HSE06+D3(BJ) gives C$_{5}$H$_{12}$N$_{2}$S in P2$_{1}$/c (at 0.5 GPa) (remark: doubtful: the cell isn't fully relaxed) a calculated minimum direct energy gap of 5.171 eV and a harmonic average of the effective mass of holes over crystal directions of 3.314 m0.
vdW-DF-C09 predicts that Zr5Te4 in I4/m (+1.6% biaxial strain in the (001) plane) has an electronic DOS in a window of about ±0.2 eV centered on the Fermi energy of 0.662 states/eV per atom.
revTPSS gives Mg$_{2}$GeO$_{4}$ in Cmc2$_{1}$ a m$_{e}$* of 0.32 m0.
HSE predicts that Cd$_{3}$PbS$_{3}$Se in P4/mmm has a calculated bandgap energy of 0.00 eV.
GGA-PBEsol gives CdSbTe$_{2}$Cl in C2/m a m$_{e}$* of 0.17 m0.
rev-vdW-DF2 gives TiSnPtSe6 in P312 (at 8 GPa) a calculated bandgap energy of 0.00 eV.
MACE-MPA-0 (machine-learned potential) predicts that TaNb$_{2}$WCo$_{8}$ in P3m1 has a G$_{H}$ of 75.57 GPa, an isotropic Young's modulus in the Voigt–Reuss–Hill (VRH) scheme of 203.8 GPa, a single-crystal elastic constant C11 of 344.2 GPa, a single-crystal elastic constant C12 of 174.2 GPa, a single-crystal elastic constant C13 of 167.7 GPa and a single-crystal elastic constant C33 of 315.0 GPa.
r²SCAN gives TiAgF$_{6}$ in Fm$\bar{3}$m an average volume per atom of 16.7 Å3/atom. In the lab, TiAgF6 (P-1) shows a volume of 14.10 Å³/atom (diffraction).
GGA-PBEsol gives BaTa$_{2}$S$_{6}$ in C2/m (+2% biaxial strain in the (100) plane, other dimensions held) a harmonic average of the effective mass of holes over crystal directions of 0.520 m0, a strain energy of 5.228 meV atom⁻¹ and a mean biaxial stress (tension positive) of 1.775 GPa.
PET-OMat-S (machine-learned potential) predicts that Sc$_{5}$GaTe$_{4}$ in I4/m has an average volume per atom of 25.0 Å3/atom.
v2-sregTM predicts that Ir3Te4 in R-3m (+1.6% biaxial strain in the (11-20) plane, other dimensions held) has an electronic DOS in a window of about ±0.2 eV centered on the Fermi energy of 0.935 states/eV per atom.
rMS-RPBEl gives In$_{2}$Al$_{5}$P$_{6}$As in R3m a harmonic average of the effective mass of holes over crystal directions of 0.420 m0.
MACE-MPA-0+D3(BJ) (machine-learned potential) predicts that LiH$_{3}$NBr in P2$_{1}$ has an average volume per atom of 13.0 Å3/atom.
r²SCAN gives In7As4Sb3 in R3 a single-crystal elastic constant C44 of 22.25 GPa, an isotropic Poisson ratio (VRH) of 0.285, a Vickers hardness (empirical model) of 3.809 GPa, a longitudinal wave velocity of the polycrystalline aggregate of 3.878 km/s, a transverse sound velocity v$_{t}$ of the polycrystalline aggregate of 2.127 km/s and a Debye characteristic temperature from elastic data of 224.2 K.
MACE-MPA-0 (machine-learned potential) gives TiNiPt$_{2}$AlGa in Pmm2 (Pmm2 order with 100% unlike pairs) an energy per atom referenced to the Pmm2-ordered phase with 0% unlike pairs of -1.376 meV atom⁻¹.
MS1 predicts that ZrSi$_{6}$C$_{3}$Ge$_{4}$ in Cm has an electronic DOS in a window of about ±0.4 eV centered on the Fermi energy of 0.211 states/eV per atom.
MACE-MPA-0 (machine-learned potential) gives IrCuZn$_{6}$ in Pmm2 (remark: without LO-TO splitting) a highest optical phonon frequency at Γ of 197 cm^-1.
SevenNet-l3i5 (machine-learned potential) predicts that MnAgCu2 in R-3m has an average volume per atom of 14.2 Å3/atom.
r²SCAN gives FeCr$_{2}$S$_{4}$ in Fd$\bar{3}$m (-0.5% uniaxial strain along [001]) an electronic DOS in a window of about ±0.4 eV centered on the Fermi energy of 0.360 states/eV per atom, a near-E$_{F}$ spin polarization of 95.89 % and a largest on-site spin moment of 3.195 μB. As measured, unstrained FeCr2S4 (Fd-3m) has an ordered moment of 4.2 μB (powder, for Fe, neutron diffraction).
WC gives FeIr$_{2}$Zn in P4/mmm (+3% biaxial strain in the (001) plane, other dimensions held) an electronic DOS in a window of about ±0.4 eV centered on the Fermi energy of 0.846 states/eV per atom and a largest on-site spin moment of 2.642 μB.
rev-vdW-DF2 gives 4H-GaSe an average volume per atom of 25.0 Å3/atom. When GaSe (P63mc) is measured, the volume is 24.41 Å³/atom (diffraction).
GGA-PBEsol predicts that Y$_{3}$CuO in P4/mbm has an electronic DOS in a window of about ±0.2 eV centered on the Fermi energy of 0.769 states/eV per atom, a G$_{H}$ of 47.73 GPa, an isotropic Young's modulus in the Voigt–Reuss–Hill (VRH) scheme of 121.3 GPa, a single-crystal elastic constant C11 of 154.5 GPa, a single-crystal elastic constant C12 of 56.83 GPa and a single-crystal elastic constant C13 of 53.26 GPa.
PET-MAD-S 1.6+D3(BJ) (machine-learned potential) gives NaAu$_{3}$HfTe$_{4}$ in P$\bar{4}$3m (+3.6% biaxial strain in the (001) plane) a strain energy of 11.68 meV atom⁻¹ and a mean biaxial stress (tension positive) of 1.616 GPa.
r2SCAN+rVV10 predicts that Pb$_{2}$Bi$_{2}$Se$_{5}$ in P$\bar{3}$m1 (on the lattice of Pb2Bi2S5) has an electronic DOS in a window of about ±0.4 eV centered on the Fermi energy of 0.354 states/eV per atom.
r2SCAN+rVV10 gives CuGaSeTe in R3m an electronic DOS in a window of about ±0.2 eV centered on the Fermi energy of 0.259 states/eV per atom.
r²SCAN gives Ta2GaC MAX phase in P63/mmc (at 8 GPa) an electronic DOS in a window of about ±0.2 eV centered on the Fermi energy of 0.332 states/eV per atom.
HSE predicts that Sn$_{2}$H$_{2}$Cl$_{4}$ in P2$_{1}$/c (-1% biaxial strain in the (001) plane) has a calculated bandgap energy of 4.36 eV.
GGA-PBEsol predicts that FeTaNbO6 in Cm (spins parallel) has a largest on-site spin moment of 3.539 μB.
PET-MAD-S 1.6 (machine-learned potential) gives MgZnLa$_{2}$In$_{2}$ in Immm a compression modulus of 53 GPa.
PET-OMat-S (machine-learned potential) predicts that Hf$_{2}$Cu$_{2}$GeSiAs$_{2}$ in P$\bar{4}$m2 has a G$_{H}$ of 61.98 GPa, an isotropic Young's modulus in the Voigt–Reuss–Hill (VRH) scheme of 158.8 GPa, a single-crystal elastic constant C11 of 216.4 GPa, a single-crystal elastic constant C12 of 84.05 GPa, a single-crystal elastic constant C13 of 87.70 GPa and a single-crystal elastic constant C33 of 152.5 GPa.
MACE-MPA-0 (machine-learned potential) gives Hf$_{4}$PtPd in P4/mmm (-1.5% biaxial strain in the (001) plane) an average volume per atom of 19.3 Å3/atom.
GFN1-xTB (tight binding) predicts that GeSi$_{5}$ in P2/c (+3% biaxial strain in the (001) plane, other dimensions held) has a calculated bandgap energy of 0.35 eV.